Calculated properties

When pyrite-type MnS₂ is calculated with LAK, the spin contribution to the Mn magnetic moment is 4.39 Bohr magnetons. In the lab, it shows an ordered moment of 5 μB (pyrite, for Mn).
We ran MS2 on orthopyroxene MnGeO₃ and found that its spin contribution to the Mn magnetic moment is 4.11 Bohr magnetons. As measured, MnGeO3 (Pbca) has an ordered moment of 4.27 μB (orthorhombic, for Mn, 1.1 K, Mn II site).
We ran MS2 on rutile MnF₂ and found that its spin contribution to the Mn magnetic moment is 4.20 Bohr magnetons. When it is measured, the ordered moment is 5 μB (rutile, for Mn).
We ran PBE on Mn₂Al₃Si₃O₁₁(OH)₃ (space group P2₁/m) and found that its spin contribution to the Mn magnetic moment is 4.18 Bohr magnetons.
When alabandite (MnS) is calculated with optB86b-vdW, the spin contribution to the Mn magnetic moment is 3.37 Bohr magnetons. When it is measured, the ordered moment is 5 μB (α, for Mn, low temperature, neutron diffraction).
When α-MnAs (space group P6₃/mmc) is calculated with r2SCAN+D4, the spin contribution to the Mn magnetic moment is 3.69 Bohr magnetons and the spin contribution to the As magnetic moment is 0.17 Bohr magnetons. In experiments on it, the ordered moment is 3.5 μB (NiAs type, powder, for Mn, 130 K, magnetic form factor extrapolated to zero scattering vector, neutron diffraction) and the ordered moment is 0.23 μB (NiAs type, for As, antiparallel to Mn moment, ferromagnetic state, neutron diffraction).
We ran r2SCAN on cubic MnV₂O₄ and found that its spin contribution to the Mn magnetic moment is 3.89 Bohr magnetons. As measured, MnV2O4 (Fd-3m) has an ordered moment of 4.2 μB (for Mn, roughly, at 5 K, by neutron diffraction, on a powder).
We ran HSE06+D3 on 2-MnP4 (space group P-1) and found that its spin contribution to the Mn magnetic moment is 0.00 Bohr magnetons.
When C1b MnNiSb is calculated with PBE+U, the spin contribution to the Mn magnetic moment is 4.33 Bohr magnetons and the spin contribution to the Ni magnetic moment is 0.01 Bohr magnetons. Experiment gives MnNiSb (F-43m) an ordered moment of 3.85 μB (for Mn, XMCD sum rules) and an ordered moment of 0.19 μB (for Ni, at 15 K, by polarised neutron scattering).
We ran BEEF-vdW on Mn₂ZnAs₂ (space group P-3m1) and found that its spin contribution to the Mn magnetic moment is 3.47 Bohr magnetons.
We ran SCAN on tetragonal Mn₂B (space group I4/mcm) and found that its spin contribution to the Mn magnetic moment is 2.56 Bohr magnetons and its spin contribution to the B magnetic moment is 0.00 Bohr magnetons.
When Na₂MnGe₂Se₆ (space group I4/mcm) is calculated with LAK, the spin contribution to the Mn magnetic moment is 4.37 Bohr magnetons.
We ran revPBE on MnNi (space group P4/mmm) and found that its spin contribution to the Mn magnetic moment is 3.23 Bohr magnetons and its spin contribution to the Ni magnetic moment is 0.00 Bohr magnetons. In experiments on MnNi (CuAu (L1_0) type, P4/mmm), the ordered moment is 4 μB (for Mn, 77 K, neutron diffraction).
When chalcopyrite MnGeAs₂ is calculated with r2SCAN+D4, the spin contribution to the Mn magnetic moment is 4.06 Bohr magnetons.
We ran LDA on tetragonal Mn₂Sb (space group P4/nmm) and found that its spin contribution to the Mn magnetic moment is 1.67 Bohr magnetons. Experimentally, Mn2Sb (P4/nmm) has an ordered moment of 3.9 μB (Cu2Sb type, for Mn, Mn2 site, antiparallel to Mn1).
When Mn₃B₄ (space group Immm) is calculated with MS2, the spin contribution to the Mn magnetic moment is 2.07 Bohr magnetons. Experimentally, it has an ordered moment of 2.92 μB (powder, for Mn, Mn at 2(c) site, neutron diffraction).